DFT results

Task: estimate the r²SCAN+rVV10 result for Sb2Se2S (P21/m).
Answer: calculated minimum direct band gap 0.82 eV
As measured, Sb2Se2S (alloy, Pnma) has a band gap of 1.25 eV (nanostructure, optical absorption).

Task: estimate the DFT-r2SCAN result for ordered Na₀.₅Li₀.₅TaS₂ (Pnnm).
Answer: formation energy -1.39 eV atom⁻¹

Task: estimate the r²SCAN+rVV10 result for RbCrMo₂O₈ (P-3).
Answer: compression modulus 20 GPa

Task: estimate the DFT-r2SCAN result for Ca2Au2Pb (P4/mbm).
Answer: formation energy -0.77 eV atom⁻¹

Q: What does DFT-r2SCAN give for Al₃AsP₂ (P4₂/mmc)?
A: The total magnetic moment per atom is 0.00 μB/atom.

Q: What does r²SCAN+rVV10 give for CdMnTe₂ (Pmc2₁)?
A: The theoretical density is 5.37 g/cc, the formation energy with respect to competing phases is 9 meV atom⁻¹ and the cohesive energy (E_coh) is 2.98 eV atom⁻¹.

Q: What does DFT-HSE06 give for silver copper sulfide (Cmcm)?
A: The calculated band gap is 1.02 eV.
Measurements on AgCuS (room-temperature orthorhombic (beta), Cmc21) find a band gap of 1.25 eV (powder, 300 K, diffuse reflectance).

Q: What does PBE0 give for CsRb2F6 (P-3m1)?
A: The formation energy is -1.82 eV atom⁻¹.

Q: What does r²SCAN+D4 give for (CH₅N)(C₂N₂S₃) (P1)?
A: The atomic volume is 14.9 Å³/atom.

Q: What does r²SCAN+rVV10 give for BaP₂ (P2₁/c)?
A: The formation energy is -1.02 eV atom⁻¹.

Q: What does r²SCAN+rVV10 give for Tl₃WO₃F₃ (Pc)?
A: The formation energy is -2.10 eV atom⁻¹.

Q: What does DFT-PBE give for lithium tetrafluoroborate (Cmcm)?
A: The formation energy is -2.95 eV atom⁻¹.
As measured, LiBF4 (P3121) has a formation enthalpy of -1843 kJ/mol (298.15 K, National Bureau of Standards critical evaluation of thermochemical measurements).

Task: estimate the DFT-PBE result for MoCrC2 (P-6m2).
Answer: shear modulus μ 235 GPa and Young modulus 573 GPa

Task: estimate the DFT-HSE06 result for Li5AgS3 (Imm2).
Answer: calculated minimum direct band gap 3.67 eV

Q: What does DFT-PBE give for GdBO3 (Pnma)?
A: The theoretical density is 6.31 g/cc, the formation energy with respect to competing phases is 48 meV atom⁻¹ and the cohesive energy (E_coh) is 6.88 eV atom⁻¹.

Task: estimate the DFT-PBE result for Ir₆Ga₂B (I4/m).
Answer: total magnetic moment per atom 0.00 μB/atom

Q: What does DFT-r2SCAN give for RbCr₂OS₂ (Pmma)?
A: The theoretical density is 3.97 g/cc, the formation energy with respect to competing phases is 15 meV atom⁻¹, the cohesive energy (E_coh) is 4.22 eV atom⁻¹ and the DOS at EF is 0.28 per eV per atom.

Q: What does DFT-r2SCAN give for Sc5In3 (R-3m)?
A: The total magnetic moment per atom is 0.00 μB/atom.

Q: What does DFT-HSE06 give for ordered KW₁.₅Mo₁.₅Te₃ (P-6)?
A: The calculated minimum direct band gap is 0.66 eV.

Q: What does DFT-r2SCAN give for CrHf₂CN₂ (C2/m)?
A: The shear modulus μ is 182 GPa and the Young modulus is 439 GPa.

Q: What does DFT-r2SCAN give for FeO2 (R3)?
A: The calculated band gap is 0.07 eV.

Q: What does r²SCAN+D3 give for ordered TiNBr₀.₅Cl₀.₅ (Pmm2)?
A: The theoretical density is 3.81 g/cc and the formation energy with respect to competing phases is 2 meV atom⁻¹.

Q: What does r²SCAN+rVV10 give for beryllium metaphosphate (P6₂22)?
A: The atomic volume is 23.3 Å³/atom.
In experiments on BeP2O6 (P21/c), the volume is 11.51 Å³/atom (diffraction).

Task: estimate the DFT-r2SCAN result for orthorhombic perovskite YGaO₃ (without spin polarization).
Answer: atomic volume 11.0 Å³/atom